Simulation summary

tetragonal zircon BiVO4, at a pressure of 6 GPa by PBEsol (remark: without LO-TO splitting) -> highest phonon wavenumber at q = 0 (without LO–TO splitting) 893 cm^-1; vs experimental value: BiVO4 (I41/amd) at ambient pressure: highest zone-centre phonon = 858 cm⁻¹ (Raman)
strontium lead ruthenium oxide SrPbRu2O6 (I-42m) by RPBE -> density of states within about 0.2 eV of the Fermi energy 0.493 states/eV per atom, spin polarization ratio near the Fermi energy -30.39 %, maximum spin magnetic moment on a single atom 1.177 μ_B
copper tin zinc oxide CuSn2ZnO4 (P4mm), at a pressure of 4 GPa by r2SCAN+rVV10 -> density of states within about 0.2 eV of the Fermi energy 0.200 states/eV per atom
titanium cobalt nickel silicide Ti3Co2NiSi3 (Amm2), +1.5% equibiaxial strain in (001) by PBE -> lattice parameter along the a axis 3.759 Å, b-axis lattice constant 10.60 Å, c 6.007 Å, density 5.612 g/cm³, mean NN distance 2.416 Å, minimum first-shell distance around Ti 2.576 Å
Pb5SnS3Se3 (Cm) by PBE -> lowest optical phonon frequency at Γ (imaginary shown as negative) 12.28 cm^-1
zirconium selenide ZrSe2 (Fm-3m) by PW91 -> average Fermi velocity 3.333 10⁵ m/s
Ni-Pt compound NiPt (P-6m2), uniaxial [0001] strain of +1.2% by vdW-DF-C09 (remark: doubtful) -> elastic strain energy 2.361 meV/atom
LiCH3Se3 (Pna21) by r2SCAN+D4 -> mean atomic volume 21.2 A^3/atom
lead tin selenide Pb2SnSe3 (Fmmm) by PBEsol -> mean atomic volume 27.7 A^3/atom
Ga3AlAs2Sb2 (Pmm2) by PET-OMAD-S (machine-learned potential) -> compression modulus 55 GPa
In5BN6 (P31m) by r2SCAN -> density 6.860 g/cm³, mean NN distance 1.914 Å, lattice parameter along the a axis 5.867 Å, c 5.432 Å, average distance from the B site to its 4 nearest neighbors 1.636 Å
titanium gallium oxide Ti3GaO6 (R3) by PBEsol -> E_form -2.69 eV per atom
SnSiGe2 (Cm), +2% uniaxial deformation along [100], cell otherwise fixed by PET-OMat-S+D3(BJ) (machine-learned potential) -> elastic strain energy 3.555 meV/atom, uniaxial stress σ (positive in tension) 2.249 GPa
Zr5SiN8 (I-4) by PBE0@PBE -> calculated minimum direct energy gap 3.186 eV
lutetium europium tungsten carbide LuEuWC2 (Pnma) by PBE+U -> mean atomic volume 17.8 A^3/atom
technetium nitride TcN (Pm-3m) by vdW-DF2 -> E_form -0.20 eV per atom